NiSbO₂ in C222₁ (spins alternating (100) planes) was studied in PBEsol, where its volume equals 13.2 Å³/atom. Within r2SCAN+D4, C6Al2Cl10N2S4 in P-1 is found to have a volume of 22.0 Å³/atom. As measured, it has a volume of 22.63 Å³/atom (293 K, diffraction). Co₄Fe₅Ni in P2/m was studied in PET-OMat-S (machine-learned potential), where its volume equals 11.4 Å³/atom. Within PBEsol, Ba2TeSe2 in I4/mmm is found to have a volume of 33.3 Å³/atom. Within r2SCAN, ZnGeP₂ in Pmm2 is found to have a volume of 19.8 Å³/atom. When ZnGeP2 (I-42d) is measured, the volume is 20.05 Å³/atom (diffraction). Within SevenNet-l3i5 (machine-learned potential), Cd₇HgS₇Se in R3m is found to have a volume of 26.8 Å³/atom. MnGe₂ in I4/mmm was studied in HISS (remark: doubtful), where its volume equals 17.5 Å³/atom. Within PBEsol, Hf₂CoCu₃Al₂ in P3m1 (-1.6% uniaxial strain along [11-20]) is found to have a volume of 14.5 Å³/atom. HgMgTe₂ in R3m was studied in r2SCAN, where its volume equals 34.6 Å³/atom. La₂Ag₂AlInGa₄ in Pmm2 was studied in r2SCAN+rVV10+SOC, where its volume equals 21.2 Å³/atom. Sn3Si3N8 in C2 (+1% uniaxial strain along [001]) was studied in PET-OMat-S+D3(BJ) (machine-learned potential), where its volume equals 12.2 Å³/atom. MgTiCdGa in Pmmm was studied in PBEsol, where its volume equals 17.4 Å³/atom. Co2Pt2Ni in Imm2 was studied in EAM (force field), where its volume equals 12.5 Å³/atom. Within HSE06, MgNi₅Sn in P4/mmm is found to have a volume of 13.3 Å³/atom. Within PET-OMAD-S (machine-learned potential), SnPTe₃ in P1̄ is found to have a volume of 29.4 Å³/atom. In₄AlAsSb₄ in R3m (-1.5% biaxial strain in the (0001) plane) was studied in PBEsol, where its volume equals 31.5 Å³/atom. UCuAs₂ in P4/nmm (+0.5% biaxial strain in the (001) plane) was studied in r2SCAN, where its volume equals 19.1 Å³/atom. Within HSE06, Ti₂Rh₂GaAl in P6̄m2 is found to have a volume of 14.5 Å³/atom. Within SevenNet-l3i5 (machine-learned potential), Sc₃RuCoGa₄ in P6̄ (-2.4% biaxial strain in the (0001) plane) is found to have a volume of 16.4 Å³/atom. Ni₆Cu₂SnPb₁₁ in Pm was studied in r2SCAN+rVV10, where its volume equals 21.1 Å³/atom. C2H6Cl5SeTa in Cmc21 (+1% biaxial strain in the (001) plane) was studied in HSE06+D3, where its volume equals 18.2 Å³/atom. ZnCdMnNbO6 in P1 (spins alternating (010) planes) was studied in PBEsol, where its volume equals 11.2 Å³/atom. Within MACE-MPA-0 (machine-learned potential), Zr₂CrAg in P4/mmm (remark: doubtful: it relaxed to a cell whose proportions differ from the given one's by over 8%) is found to have a volume of 18.8 Å³/atom. SrGaTaO₅ in C2/c was studied in MACE-MPA-0 (machine-learned potential), where its volume equals 14.2 Å³/atom.